Calculated properties

VWMoGe6 (100) surface in Fmm2, d_slab = 7.0 Å | MS0 | average DOS within approximately ±0.2 eV of the Fermi level 0.586 states/eV per atom | DOS spin polarization near EF -13.39 % | maximum local spin moment 2.097 Bohr magnetons
Sr2TiO3F2 in P4/nmm, (100) surface, 7.5 Å film | HSE12s | electron affinity (EA) 1.53 eV
Ti2NiPtAl10 in I4/mmm | MS-PBEl (remark: doubtful: it includes the strain energy of another functional's geometry) | TiNiAl5–TiPtAl5 mixing energy (P4/mmm endmembers as reference) 1.759 meV/atom
ordered In0.25Ga0.75N in P3m1, Cd_Ga defect (site 3 of 6), on 1 of 18 sublattice sites | AK13 | computed widest DOS gap near the Fermi level EF 1.282 eV | computed occupied-unoccupied gap 0.000 eV [expt.: In0.25Ga0.75N (alloy, P63mc): band gap = 2.55 eV (film, 105 nm, 295 K, optical transmission)]
Nb2RuAl3 (10-10) surface in P6_3/mmc, d_slab = 13.4 Å | HSE06 | computed Eg 0.00 eV
PtCo3Ge4 in Pm | PBEsol | formation energy per atom -0.36 eV atom⁻¹
In2Ga3P3As2 in R3m, neutral V_Ga defect (site 3 of 3), supercell of 40 atoms | PBEsol | computed widest DOS gap near the Fermi level EF 0.246 eV | computed occupied-unoccupied gap 0.000 eV
YAl4Sn in F-43m, neutral V_Sn defect, 48-atom supercell, elemental reference states | optB88-vdW (remark: doubtful: it includes the strain energy of another functional's geometry) | energy of formation 0.65 eV
MoPAs (010) surface in Cmc2_1, d_slab = 22.9 Å | LDA | average DOS within approximately ±0.2 eV of the Fermi level 0.277 states/eV per atom
LiAlH4 (001) surface in I4_1/a, d_slab = 13.0 Å | HSE06 | computed lowest direct band-gap energy E_dir 5.337 eV
Ni2V2O7 in C2/m, S substituting for O (2-fold site), 1 in 21 | LDA | total spin moment ms of the cell 12 Bohr magnetons | maximum local spin moment 1.507 Bohr magnetons
InNbO3, neutral In vacancy in a sheet, 30-atom cell | HSE06 | computed occupied-unoccupied gap 1.659 eV | total spin moment ms of the cell 1 Bohr magnetons
A15 Cr3Rh, Ni_Cr defect, on 1 of 24 sublattice sites | LDA | average DOS within approximately ±0.4 eV of the Fermi level 1.341 states/eV per atom
Fr2ZnTe2 in C2/c, neutral H_i defect, supercell of 30 atoms | HLE16 (remark: doubtful: differences from other cells or methods may come from unequal k-meshes, smearings or other settings) | maximum local spin moment 0.397 Bohr magnetons
Ti8Ta6Al in R-3, (10-11) surface, 11.8 Å film | r2SCAN+SOC | computed Eg 0.00 eV
MgRuRhSi in F-43m | PBEsol | average DOS within approximately ±0.4 eV of the Fermi level 0.387 states/eV per atom